First-principles data

Task: estimate the HSE06 hybrid DFT result for the (100) surface of Ta4Al5 (space group I4/mmm) (8.8 Å film).
Answer: near-Fermi-level density of states (DOS, window half-width ≈ 0.2 eV) 0.432 states/eV per atom

Q: What does MACE-MPA-0+D3(BJ) (machine-learned potential) give for the (110) surface of BeCN2 (space group I-42d) (13.6 Å film)?
A: The surface energy γ is 0.18 J m-2.

Q: What does HSE06 hybrid DFT give for ZrRh₅In₄ (space group P4/mmm)?
A: The computed band gap is 0.00 eV.

Q: What does HSE06 hybrid DFT give for the (001) surface of WV2O6 (space group P42/mnm) (8.6 Å film) (remark: doubtful: it includes the strain energy of another functional's geometry)?
A: The surface energy γ is 1.18 J m-2.

Task: estimate the optB88-vdW result for zinc selenide (112̄0) (space group R3m) (10.0 Å thick) (remark: doubtful: it includes the strain energy of another functional's geometry).
Answer: surface energy γ 0.54 J m-2
Experiment gives ZnSe (F-43m) a surface energy of 0.6 J/m² ((110) face, fracture energy, fracture experiments).

Q: What does r2SCAN+rVV10 give for a neutral iron antisite on the lanthanum site (FeLa) in La₂FePdO₆ (space group R3̄) (vs. pure elements, 30 atoms/cell) (remark: not the ground state)?
A: The energy of formation is 7.03 eV.

Q: What does PBEsol+D3(BJ) give for a neutral indium antisite on the antimony site (InSb) in ordered InP₀.₂₅As₀.₂₅Sb₀.₅ (space group P4̄m2) (vs. pure elements, 32 atoms/cell) (remark: doubtful: it includes the strain energy of another functional's geometry)?
A: The energy of formation is 1.29 eV.

Task: estimate the r2SCAN meta-GGA result for a (010) film of Sc7Rh2Se2 (about 14 Å thick (on the ordered crystal's own axes), with Ir for the outermost Rh).
Answer: WF 3.84 eV

Q: What does PET-MAD-S 1.6 (machine-learned potential) give for a neutral vacant silver site (VAg) in Mg₆Ag₂Ga (space group P3̄m1) (vs. pure elements, 36 atoms/cell)?
A: The energy of formation is 0.88 eV.

Task: estimate the DFT (PBEsol) result for a neutral N interstitial in SrCaSi (space group P31m) (27-atom cell).
Answer: maximum change in position of a host atom 0.225 Å

Q: What does r2SCAN meta-GGA give for ordered Hf₃Ta₂Al₀.₅Ga₀.₅C₂ (space group Cm)?
A: The volume per atom is 16.1 Å³ per atom.

Q: What does HSE06 hybrid DFT give for a neutral barium antisite on the indium site (BaIn) (site 1 of 3) in BaAg₆In₆ (space group C2/m) (vs. pure elements, 26 atoms/cell) (remark: doubtful: it includes the strain energy of another functional's geometry)?
A: The energy of formation is 0.89 eV.

Q: What does PET-OMat-S (machine-learned potential) give for Nb₆C₅N (space group P3̄1m)?
A: The ΔEf is -0.56 eV atom⁻¹.

Task: estimate the HISS result for a neutral vacant selenium site (VSe) (site 1 of 2) in a sheet of ordered MoS₀.₅SeTe₀.₅ (calculated in a cell of 36 atoms).
Answer: computed width of the largest electronic gap close to EF 1.350 eV and computed energy gap between occupied and unoccupied states 1.350 eV

Q: What does HSE06 hybrid DFT give for Nb₉Ni₂Pt₁₆ (space group C2/m) (mid pair)?
A: The near-Fermi-level density of states (DOS, window half-width ≈ 0.4 eV) is 0.455 states/eV per atom.

Task: estimate the DFT (PBEsol) result for Cd substituting for Ga (next to 4 As) in Ga5As4Sb (space group I-4) (1 in 20) (remark: doubtful).
Answer: ΔE_sub 0.82 eV

Q: What does r2SCAN meta-GGA give for TiNiSi-type MnCoSi?
A: The lattice parameter along the a axis is 5.775 Å, the b lattice parameter is 3.705 Å, the length of lattice vector c is 6.741 Å, the density is 6.538 g cm⁻³, the average nearest-neighbor distance is 2.344 Å and the average distance between Si and its 9 nearest neighbours is 2.420 Å.
In experiments on it, a = 5.835 Å (powder, Guinier X-ray diffraction, on the paper's own axes).

Q: What does optB88-vdW give for CuAg3 (space group P63/mmc)?
A: The near-Fermi-level density of states (DOS, window half-width ≈ 0.4 eV) is 0.299 states/eV per atom and the mixing energy relative to Ag and Cu in the P63/mmc structure is 77.66 meV atom⁻¹.

Q: What does r2SCAN meta-GGA give for Sb substituting for Nb in a sheet of NbOBr2 (1 in 8)?
A: The ionization energy is 5.71 eV.

Task: estimate the HSE06 hybrid DFT result for Mg₂ZnSSe₂ (100) (space group Cmc2₁) (6.2 Å thick).
Answer: average nearest-neighbor distance 2.448 Å, z_max − z_min of the slab's atomic positions 4.260 Å and minimum distance between any two atoms 2.432 Å

Q: What does OFR2 give for HfSnPtSe6 (space group Cm) (remark: doubtful)?
A: The electron effective mass is 1.07 m0.

Task: estimate the SG4 result for PtCu₄ (110) (space group I4/mmm) (7.7 Å thick).
Answer: near-Fermi-level density of states (DOS, window half-width ≈ 0.2 eV) 0.395 states/eV per atom

Task: estimate the r2SCAN meta-GGA result for a neutral vacant barium site (VBa) (site 1 of 2) in Ba₃SiO (space group Imma) (calculated in a cell of 30 atoms) (remark: doubtful: the moment doesn't fit the electron count, so bands are partly filled on this k-mesh).
Answer: cell spin magnetic moment 0.994 μ_B and maximum local spin moment 0.328 μ_B

Task: estimate the EV93 result for a (001)-oriented film of MnBiSe₂Br (approximately 13 Å thick) (remark: not the ground state).
Answer: maximum local spin moment 4.343 μ_B

Q: What does r2SCAN meta-GGA give for Ti₂PtSi₂ (space group P4/mbm)?
A: The lattice parameter along the a axis is 6.196 Å and the length of lattice vector c is 3.826 Å.

Q: What does r2SCAN meta-GGA give for a neutral vacant manganese site (VMn) in ZrMnPt₂ (space group P4/mmm) (calculated in a cell of 32 atoms)?
A: The average outward displacement of the defect's nearest neighbors is -0.033 Å and the maximum change in position of a host atom is 0.186 Å.

Task: estimate the PET-OMat-S (machine-learned potential) result for CaSn₂ (space group R3̄m).
Answer: elastic tensor component C44 22.78 GPa and νH 0.289

Task: estimate the HSE06 hybrid DFT result for ordered Na₂Al₀.₅Ga₀.₅F₅ (space group C2/m).
Answer: density 3.062 g cm⁻³, average nearest-neighbor distance 1.966 Å, lattice parameter along the a axis 6.536 Å, b lattice parameter 10.28 Å, length of lattice vector c 6.554 Å and ∠(a, c) of the conventional cell 111.1 deg

Task: estimate the HSE06 hybrid DFT result for Cs₂MgBr₄ (100) (space group I4/mmm) (5.4 Å thick).
Answer: electron affinity (EA) 1.51 eV

Q: What does r2SCAN meta-GGA give for a neutral As interstitial in In7P3As4 (space group Imm2) (28-atom cell)?
A: The maximum change in position of a host atom is 2.168 Å.

Task: estimate the DFT (PBEsol) result for ordered Hf₀.₅Ti₁.₅Pd (space group P4mm).
Answer: ΔEf -0.47 eV atom⁻¹

Task: estimate the HSE06 hybrid DFT result for Heusler NbRu₂Al.
Answer: near-Fermi-level density of states (DOS, window half-width ≈ 0.4 eV) 0.025 states/eV per atom